{"formula": "Mg3ZnSe4", "sg": "No. 166", "case": "at a pressure of 2.5 GPa", "xc": "r2SCAN meta-GGA", "cell parameter a [Å]": 3.798, "lattice parameter c [Å]": 37.19, "ρ [g/cm3]": 4.870, "mean NN distance [Å]": 2.676, "minimum first-shell coordination distance d_min of Se [Å]": 2.650, "maximum first-shell bond length around selenium [Å]": 2.705}
{"formula": "SrRhAl4Si2", "sg": "No. 123", "xc": "GGA-PBEsol", "basal-plane resistivity due to electron-phonon scattering at room temperature [μΩ·cm]": 21.37, "phonon-limited resistivity along the c axis at room temperature [μΩ·cm]": 35.57, "dimensionless electron–phonon coupling λ_el-ph": 0.278, "electron mean free path λ (300 K) [nm]": 11.93}
{"formula": "BaCu2Si2N", "sg": "No. 139", "xc": "r2SCAN+SOC", "density of electronic states g(E) within roughly 0.2 eV on either side of the Fermi level [states/eV per atom]": 0.294}
{"formula": "MgCd3O4", "sg": "No. 47", "xc": "MN12-L", "remark": "doubtful: the gap is so narrow that the bands may be crossed or inverted", "calculated E_g^dir [eV]": 0.288}
{"formula": "Mg2Zn2SeTe3", "sg": "No. 115", "xc": "PBE0", "calculated E_g^dir [eV]": 3.168}
{"formula": "V4Ir6AlIn", "sg": "No. 139", "xc": "r2SCAN meta-GGA", "ρ [g/cm3]": 14.63, "mean NN distance [Å]": 2.642, "cell parameter a [Å]": 3.976, "lattice parameter c [Å]": 21.53, "Al–neighbour distance averaged over the 12 closest atoms [Å]": 2.778, "In–neighbour distance averaged over the 12 closest atoms [Å]": 2.778}
{"formula": "AgBaF3", "sg": "No. 221", "xc": "r2SCAN meta-GGA", "formation energy per atom [eV per atom]": -2.63}
{"formula": "Cu3PS4", "sg": "No. 215", "case": "at the lattice parameters of Cu3PSe4", "xc": "HSE06 hybrid DFT", "remark": "without LO-TO splitting", "maximum zone-center phonon frequency (no LO-TO splitting) [cm-1]": 436, "measured": "unstrained Cu3PS4 (Pmn21): highest zone-centre phonon = 539 cm⁻¹ (298 K, A' mode, IR and Raman)"}
{"formula": "GaScIn2N4", "sg": "Cm", "xc": "HSE06 hybrid DFT", "lowest zone-center optical phonon frequency (negative if imaginary) [cm-1]": 99.46}
{"formula": "Ta2MoRh", "sg": "No. 123", "xc": "GGA-PBEsol", "incompressibility [GPa]": 251}
{"formula": "YCuSi", "sg": "No. 189", "xc": "HSE06 hybrid DFT", "mean atomic volume [Å³ per atom]": 18.2, "measured": "YCuSi (P63/mmc): volume = 18.49 Å³/atom (diffraction)"}
{"formula": "Na2HgSiS3Te", "sg": "No. 8", "xc": "GGA-PBEsol", "average electron effective mass [m₀]": 0.20}
{"formula": "Ca2MgIn3Zn4", "sg": "No. 21", "xc": "HSE06 hybrid DFT", "incompressibility [GPa]": 48}
{"formula": "Sr2PdAl3", "sg": "P-6m2", "xc": "PET-OMat-S (machine-learned potential)", "C44 [GPa]": 24.31, "highest phonon frequency at q = 0 for the cell used in the calculation [cm-1]": 360.0, "polycrystalline Poisson's ratio ν (Hill average)": 0.286, "longitudinal sound velocity v_l (polycrystalline) [km/s]": 4.246, "transverse sound velocity v_t of the polycrystalline aggregate [km/s]": 2.324, "Debye temperature Θ_D from the average sound velocity [K]": 257.9}
{"formula": "RhCu2Ga", "sg": "No. 123", "case": "+3% [110] uniaxial strain, lateral dimensions fixed", "xc": "SevenNet-0 (machine-learned potential)", "remark": "without LO-TO splitting", "maximum zone-center phonon frequency (no LO-TO splitting) [cm-1]": 211}
{"formula": "MoSTe", "sg": "No. 8", "case": "+3% [010] uniaxial strain, lateral dimensions fixed", "xc": "rVV10", "strain energy [meV per atom]": 8.790, "uniaxial stress σ (positive in tension) [GPa]": 3.955}